{"compound": "CaMgCu2Sb2", "space_group": "P-3m1", "method": "MACE-MPA-0 (machine-learned potential)", "elastic stiffness coefficient c44 [GPa]": 15.83, "Poisson's ratio (Voigt–Reuss–Hill average)": 0.329, "aggregate compressional wave velocity V_P [km/s]": 3.843, "aggregate shear-wave velocity V_S [km/s]": 1.941, "Θ_D (elastic) [K]": 232.7}
{"compound": "triclinic C10H22MgN4O16P4", "space_group": "#2", "system": "P = 2 GPa", "observed": "C10H22MgN4O16P4 (P-1) at ambient pressure: volume 9.42 Å³/atom (294 K, diffraction)", "method": "rVV10", "mean atomic volume [Å³ per atom]": 8.7}
{"compound": "Mg6Pt2Ag", "space_group": "P-3m1", "method": "PBEsol", "D(E) averaged from about 0.2 eV below to about 0.2 eV above E_F [states/eV per atom]": 0.355}
{"compound": "cubic Cu3N", "system": "-1.6% isotropic strain within the (110) plane", "method": "r²SCAN+D3(BJ)-ATM", "total energy per atom referenced to zero strain [meV per atom]": 3.967, "mean in-plane normal stress in the tension-positive convention [GPa]": -3.004}
{"compound": "rhombohedral GeBi2Te4", "space_group": "#160", "system": "R3m atomic arrangement with 30% mixed pairs", "method": "LDA", "remark": "doubtful: it includes the strain energy of another functional's geometry", "E_rel (reference: R-3m ordering, 40% unlike pairs) [meV per atom]": 9.552}
{"compound": "trigonal TiMo2Si3C6", "space_group": "#156", "method": "OFR2", "remark": "doubtful: it includes the strain energy of another functional's geometry", "formation enthalpy [eV atom⁻¹]": -0.02}
{"compound": "monoclinic C8H7SbSe2", "space_group": "#4", "method": "r²SCAN+rVV10", "calculated smallest valence-to-conduction band gap at the same k-point [eV]": 0.523}
{"compound": "monoclinic MnNbSe3", "space_group": "#11", "method": "HISS", "calculated energy gap [eV]": 0.00}
{"compound": "cubic V6CuCo", "space_group": "#200", "method": "r2SCAN", "formation enthalpy [eV atom⁻¹]": -0.06}
{"compound": "monoclinic BaSbAs", "space_group": "#11", "system": "ε_[001] = +0.5%, uniaxial", "method": "PBEsol", "remark": "doubtful", "D(E) averaged from about 0.2 eV below to about 0.2 eV above E_F [states/eV per atom]": 0.320}
{"compound": "orthorhombic Pu2SOF2", "space_group": "#23", "method": "r2SCAN", "total magnetic moment per atom [μ_B/atom]": 1.67}
{"compound": "cubic LiScPdGe", "space_group": "#215", "method": "PBEsol", "D(E) averaged from about 0.4 eV below to about 0.4 eV above E_F [states/eV per atom]": 0.448, "total energy with respect to the F-43m-ordered phase [meV per atom]": 251.4}